First-principles data

PdIn intermetallic (space group C2/m) | MS2 (remark: doubtful: it includes the strain energy of another functional's geometry) | formation energy: -0.55 eV/atom; vs lab value: PdIn (Pm-3m): formation enthalpy -0.6364 eV/atom (powder, 320 K, liquid-tin solution calorimetry)
Mg3Al3Si2TaO14 (space group P321) | WC (remark: doubtful: it includes the strain energy of another functional's geometry) | formation energy: -2.83 eV/atom
wurtzite tin monocarbide | DFT (PBEsol) | formation energy: 0.75 eV/atom
Pt2Al3 intermetallic (space group P63/mmc) | r2SCAN-L | formation energy: -0.85 eV/atom; vs lab value: Pt2Al3 (P-3m1): formation enthalpy -475 kJ/mol (quoted from the de Boer and Pretorius compilations)